Lu2ScAlO6 [#123] by MACE-MPA-0 (machine-learned potential) => volume per atom 11.2 Å³ per atom
AlLuO3 [#156] by DFT (PBEsol) => ρ_calc 7.277 g/cm^3, mean nearest-neighbour distance 1.932 angstrom, lattice parameter along the a axis 3.240 angstrom, unit-cell parameter c 6.273 angstrom, average distance from the Al site to its 7 nearest neighbors 2.328 angstrom; vs experimental value: AlLuO3 (Pnma): density 8.4 g/cm³ (298 K, Ce-activated)
SnZnO2 [P4mm] by r²SCAN+rVV10 => electron band mass 0.50 mₑ
wurtzite CuCl, +2% [1-100] uniaxial strain, lateral dimensions fixed by PW91 => computed minimum direct band gap 0.549 eV; vs experimental value: unstrained CuCl (F-43m): band gap 3.4 eV (4 K)
Si8CGe7 [#5], +0.75% equibiaxial strain in (001) by PET-MAD-S 1.6 (machine-learned potential) => volume per atom 19.7 Å³ per atom
AlBNAs [Pmm2] by PBE+D3(BJ) => ΔHf -0.06 eV/atom
Sn2SeTe [#123] by DFT (r2SCAN) => ρ_calc 6.160 g/cm^3, mean nearest-neighbour distance 3.104 angstrom, lattice parameter along the a axis 4.390 angstrom, unit-cell parameter c 6.209 angstrom, average distance from the Sn site to its 6 nearest neighbors 3.104 angstrom
Ru3Co2NiCu2 [C222] by PET-OMat-S (machine-learned potential) => ΔHf 0.22 eV/atom
rock salt ScN by DFT (PBEsol) => volume per atom 11.2 Å³ per atom; vs experimental value: volume 11.46 Å³/atom (diffraction)
ScB3N4 [P-6m2], on the lattice of AlB3N4 by PBE+D2 => density of states within about 0.2 eV of the Fermi energy 0.166 states/eV per atom
W2MoCrN4 [#156] by PET-OMat-S (machine-learned potential) => bulk modulus B0 305 GPa
Zr4CP4 [#139], +1.5% equibiaxial strain in (001) by DFT (PBEsol) => E_strained − E_unstrained 5.717 meV per atom, average in-plane normal stress (+ tensile, − compressive) 2.571 GPa
TaNO [C2/m], -1.5% uniaxial strain along [010] by HSE06@PBE => computed band gap Eg 3.69 eV; vs experimental value: unstrained TaNO (C2/m): optical gap 2.15 eV (roughly, at an unstated temperature)
AgScBi2O7 [#119], at 2.5 gigapascals by DFT (PBEsol) => volume per atom 14.7 Å³ per atom
vacancy-ordered double perovskite Cs2TeCl6 [#225], +2% equibiaxial strain in (001) by DFT (r2SCAN) (remark: without LO-TO splitting) => ω_max(Γ) 278 1/cm; vs experimental value: unstrained Cs2TeCl6 (Fm-3m): highest zone-centre phonon 289 cm⁻¹ (single crystal, Raman)
Lu3GaO6 [#146], using the In3GaO6 cell parameters by DFT (r2SCAN) (remark: doubtful) => harmonic average of the effective mass of holes over crystal directions 2.463 mₑ
Mn [#225], at 6 gigapascals by DFT (PBE) (remark: doubtful) => lattice parameter along the a axis 3.485 angstrom, ρ_calc 8.623 g/cm^3, mean nearest-neighbour distance 2.464 angstrom, minimum distance from Mn to its nearest neighbors 2.464 angstrom, longest Mn–neighbour distance in the first coordination sphere 2.464 angstrom, dilatation ΔV/V -1.996 %; vs experimental value: Mn (bcc) at ambient pressure: density 7.44 g/cm³ (293 K)
MgCdZn2O4 [Amm2] by MACE-MPA-0+D3(BJ) (machine-learned potential) => ΔHf -1.73 eV/atom
BaZrO3 [#221], using the BaTiO3 cell parameters by WC => computed minimum direct band gap 3.403 eV; vs experimental value: unstrained BaZrO3 (cubic perovskite, Pm-3m): smallest direct gap 5.3 eV (Gamma-Gamma)
pyrophanite (MnTiO3), using the ZnTiO3 cell parameters by WC => magnetic moment 1.00 μB per atom
4H-ZnS, starting from the P63mc structure by Stillinger-Weber (force field) => volume per atom 19.7 Å³ per atom; vs experimental value: volume 19.81 Å³/atom (4-layer polytype, diffraction)
InAlN2 [P3m1], -1.5% uniaxial strain along [0001] by MACE-MPA-0 (machine-learned potential) => volume per atom 13.1 Å³ per atom
TiVSi4 [#13], uniaxial strain ε = +2% along [100] by DFT (r2SCAN) => volume per atom 13.3 Å³ per atom
CdZnTe2 [#8], +3% (001) biaxial strain, out-of-plane dimension fixed by optB88-vdW => harmonic average of the effective mass of holes over crystal directions 0.175 mₑ